BaHo2CuO5 in Pnma by BLYP => ε(0) 24.1; vs lab value: static permittivity 15.3 (ceramic, microwave frequency)
cubic BaZrO3 in Pm-3m by r2SCAN+D4 => ε(0) 53.3; vs lab value: static permittivity 43 (ceramic, at 1 MHz)
SrGa2S4 (strontium gallium sulfide) in Fddd, orthorhombic by revPBE => ε(0) 10.1; vs lab value: static permittivity 14 (orthorhombic)
chalcostibite CuSbS2 by r2SCAN+D3 => ε(0) 23.1; vs lab value: static permittivity 100 (295 K, at 10 GHz, along chain axis)
rock-salt NaBr in Fm-3m, cubic by BLYP => ε(0) 8.4; vs lab value: static permittivity 5.99 (at 2 MHz)
B4C in Cm, monoclinic by HSEsol => ε(0) 7.7; vs lab value: B4C (rhombohedral, R-3m): static permittivity 10
LiMgPO4 in Pnma by DFT (PBEsol) => ε(0) 7.5; vs lab value: static permittivity 6.4 (ceramic, sintered at 950 C for 2 h)
NdPO4 in P21/c by DFT (PBEsol) => ε(0) 11.4; vs lab value: static permittivity 10.3 (ceramic, microwave frequency)
CaTe2O5 in P2_1/c, monoclinic by HSE06+D3 => ε(0) 12.2; vs lab value: CaTe2O5 (phase not stated): static permittivity 19.3 (ceramic, at 10 GHz)
Li2GeO3 in Cmc2_1, orthorhombic by r2SCAN0 => ε(0) 6.2; vs lab value: static permittivity 6.36 (powder, Hakki-Coleman microwave resonator)
rock-salt RbBr in Fm-3m, cubic by HSEsol => ε(0) 5.0; vs lab value: static permittivity 4.87 (NaCl structure, 300 K)
K2Mo2O7 in P-1 by hybrid DFT (HSE06) => ε(0) 11.2; vs lab value: static permittivity 9.8 (ceramic, 298 K, microwave frequency, 94.1% dense, cold sintered at 120 C)
MgO (magnesium oxide) by r2SCANh => ε(0) 9.5; vs lab value: static permittivity 9.65 (298 K, dielectric measurement)
BiTaO4 in Pnna by DFT (r2SCAN) => ε(0) 52.2; vs lab value: BiTaO4 (phase not stated): static permittivity 43.5 (ceramic, at microwave frequency)
rock-salt MgS in Fm-3m, cubic by DFT (r2SCAN) => ε(0) 14.4; vs lab value: static permittivity 11 (rock salt)
sellaite (MgF2) by DFT-LDA => ε(0) 5.2; vs lab value: static permittivity 5.5
celestine (SrSO4) in Pnma by r2SCAN+rVV10 => ε(0) 15.1; vs lab value: static permittivity 11.5 (celestite, at 1 MHz)
ferroelectric NbLiO3 in R3c, rhombohedral by DFT (r2SCAN) => ε(0) 34.4; vs lab value: static permittivity 28 (single crystal, 298 K, component along modulating field)
BeTe (beryllium telluride) in F-43m, cubic by DFT (PBE) => ε(0) 8.6
phenacite-type MoLi2O4 by B3LYP => ε(0) 5.3; vs lab value: static permittivity 5.5 (ceramic, at microwave frequency)
aragonite CaCO3 in Pnma by hybrid DFT (HSE06) => ε(0) 10.4; vs lab value: static permittivity 8.67 (aragonite, at 1 MHz)
ilmenite NiTiO3 in R-3 by DFT (PBE) => ε(0) 23.3; vs lab value: static permittivity 17.1 (powder, impedance spectroscopy at 1 kHz)
SmPO4 in P21/c by revPBE => ε(0) 13.4; vs lab value: static permittivity 11.1 (ceramic, at microwave frequency)
CuB2O4 in I-42d by r2SCAN+D4, with HSE06's ε∞ => ε(0) 5.8; vs lab value: static permittivity 5.3 (tetragonal, ceramic, 293 K, terahertz time domain spectroscopy)